At the TPSS level, tetragonal Cs2PdI2Br4 [I4/mmm, No. 139] shows a volume of 38.2 Å³/atom. In experiments on Cs2PdI2Br4 (I4/mmm), the volume is 36.38 Å³/atom (diffraction).